Calculated properties

## δ-SnAu(10-10) slab (space group P63/mmc), t_film = 15.0 Å
PBE+D3(BJ) results
density of electronic states g(E) within roughly 0.2 eV on either side of the Fermi level: 0.423 states/eV per atom

## Ag (space group C2/m), (100) surface, 5.9 Å film
PBE results
density of electronic states g(E) within roughly 0.2 eV on either side of the Fermi level: 0.395 states/eV per atom

## GaMnNi2 (space group I4/mmm)
PET-OMat-S (machine-learned potential) results
volume: 12.1 Å3/atom

## PtPdSe2S2 (space group Pc), sheet, 2 layers
LDA results
electron effective mass m*: 0.58 m_e

## germanium-IV, substitutional As dopant, 1/32 substitution
PBEsol results
substitution energy E_sub: 0.26 eV

## CdI2-type MgBr2 (space group P-3m1), sheet, 1 layer
PBE results
IP: 7.32 eV

## antimony sulphoiodide (space group Pnma)
SevenNet-0+D3(BJ) (machine-learned potential) results
volume: 28.9 Å3/atom
experimental value: volume = 29.49 Å³/atom (diffraction)

## A15 PtNb3, neutral Pt-on-Nb antisite defect, supercell size: 32 atoms, chemical potential limit: Nb-rich
PBEsol results
ΔE_f: 1.05 eV

## CoRu3 (space group Imm2)
PBEsol results
a: 2.662 Å
b-axis length: 8.316 Å
c: 4.546 Å
theoretical density: 11.95 g cm⁻³
mean nearest-neighbor separation: 2.561 Å
minimum distance between any two atoms: 2.558 Å

## Al5GaAs6 (space group C2/m), neutral Ga-on-Al antisite defect (site 3 of 3), 36 atoms per supercell
PBE results
density of electronic states g(E) within roughly 0.4 eV on either side of the Fermi level: 0.293 states/eV per atom

## ordered Mo0.25W0.75S2 (space group R3m), freestanding sheet, number of layers: 2
r2SCAN results
remark: doubtful
IP: 5.50 eV

## ordered Sn0.5Si0.5O2 (space group I41/amd), neutral vacancy on the Si sublattice, 36-atom supercell, referenced to the pure elements
MACE-MPA-0 (machine-learned potential) results
ΔE_f: 13.46 eV

## CoRh (space group P-6m2), Fe at the Co position, 1/18 substitution
PET-OMat-S (machine-learned potential) results
substitution energy E_sub: -0.09 eV

## GeSc2SeTe3, neutral vacancy on the Te sublattice (site 2 of 3) in a sheet, 28 atoms per supercell
LDA results
remark: doubtful
total magnetization of the cell: 0.383 Bohr magnetons
maximum atom-resolved spin moment: 0.057 Bohr magnetons

## AlZr3 (space group Pm-3m)
PBEsol results
volume: 20.3 Å3/atom
experimental value: volume = 21.18 Å³/atom (diffraction)

## Ni2AsBi(11-20) slab (space group P-6m2), t_film = 5.7 Å
PBEsol results
mean nearest-neighbor separation: 2.422 Å
film thickness measured between the outermost atomic centers: 4.275 Å
minimum distance between any two atoms: 2.337 Å

## TaNbAs2 (space group Imm2), (010) surface, 5.2 Å film
LDA results
remark: doubtful: it includes the strain energy of another functional's geometry
surface energy σ: 2.72 J/m2

## delafossite silver chromium dioxide
PBE results
remark: not the ground state
maximum atom-resolved spin moment: 2.822 Bohr magnetons

## RuYMg(010) slab (space group Cmcm), t_film = 4.5 Å
PBEsol results
work function Φ: 3.46 eV

## AlInY2O6 (space group R3)
MACE-MPA-0 (machine-learned potential) results
enthalpy of formation: -2.98 eV per atom

## ordered Ta0.25Nb0.75O2 (space group C2/m)
r2SCAN results
density of electronic states g(E) within roughly 0.4 eV on either side of the Fermi level: 0.439 states/eV per atom

## B20 cobalt monosilicide(001) slab, t_film = 13.2 Å
PBEsol results
work function Φ: 4.63 eV
experimental value: CoSi (P213): work function = 4.87 eV (polycrystal)

## WAl5 (space group P6322), (10-10) surface, 12.8 Å film
PBE results
density of electronic states g(E) within roughly 0.2 eV on either side of the Fermi level: 0.350 states/eV per atom

## Al2Ge2O7(001) slab (space group C2/c), t_film = 9.1 Å
PBEsol results
mean nearest-neighbor separation: 1.749 Å
film thickness measured between the outermost atomic centers: 7.581 Å
minimum distance between any two atoms: 1.708 Å